Calculated properties

Task: estimate the GGA-PBEsol result for Na₂ScTiO₄ (sodium scandium titanium oxide) in #10.
Answer: computed band gap 0.00 eV

Q: What does HSE06+D3 give for C₂H₇N₃O₂ in #2 (+2.4% equibiaxial strain in (010))?
A: The computed smallest direct gap is 5.310 eV, the energy relative to the unstrained cell is 0.283 meV/atom and the mean in-plane stress, positive in tension is 0.620 GPa.

Task: estimate the rVV10 result for V₃Ru₂Fe₂ intermetallic in #12 (spin-parallel state).
Answer: net magnetic moment 0.39 μB per atom

Q: What does rev-vdW-DF2 give for AlGaTe₂ (aluminum gallium telluride) in #129 (-1% equibiaxial strain in (001)) (remark: doubtful: the k-mesh, or the interpolation on it, may be too coarse)?
A: The density of states within about 0.2 eV of the Fermi level is 0.439 states/eV per atom.

Q: What does PET-OMAD-S (machine-learned potential) give for Ge₃Si₂C in #156 (uniaxial strain ∥ [0001]: -1.5%)?
A: The volume is 17.8 Å³ per atom.

Task: estimate the HSE result for Bi₂GdO₄Cl in #123 (-1% equibiaxial strain in (001)) (remark: without LO-TO splitting).
Answer: highest zone-center phonon frequency 560 cm⁻¹

When AgAlS2 (P3m1) is measured, the volume is 18.14 Å³/atom (diffraction).
Task: estimate the GGA-PBEsol result for AgAlS2 in Pna21.
Answer: volume 20.7 Å³ per atom

Q: What does HLE17 give for AgInSe₂ (silver indium selenide) in #84 (+1% uniaxial deformation along [100], cell otherwise fixed)?
A: The mean electron effective mass is 0.56 electron masses.

Q: What does r²SCAN give for NiCuAl₄ intermetallic in #12?
A: The volume is 13.6 Å³ per atom.

Task: estimate the rVV10 result for C₁₄H₈Te₂ in #14 (remark: without LO-TO splitting).
Answer: highest zone-center phonon frequency 3112 cm⁻¹

Q: What does r²SCAN give for Hf2TaV3C4 in P-3m1?
A: The density of states within about 0.2 eV of the Fermi level is 0.425 states/eV per atom, the spin polarisation near the Fermi level is 28.93 % and the largest spin moment on one atom is 1.079 μB.

Task: estimate the HSE result for RbNa2Bi in Pmmn.
Answer: computed smallest direct gap 0.306 eV

Q: What does vdW-DF3-opt1 give for C₃Si₅ in #25?
A: The density of states within about 0.2 eV of the Fermi level is 0.208 states/eV per atom.

Q: What does rVV10 give for C₄H₉PO₄S in #7 (remark: doubtful: the cell isn't fully relaxed)?
A: The volume is 10.8 Å³ per atom.

Q: What does GGA-PBEsol give for La₂CuSn₆ intermetallic in #38 (+2% equibiaxial strain in (001))?
A: The volume is 26.8 Å³ per atom.

Task: estimate the AM05 result for Ta₃HfSiC₂ in #63.
Answer: density of states within about 0.4 eV of the Fermi level 0.369 states/eV per atom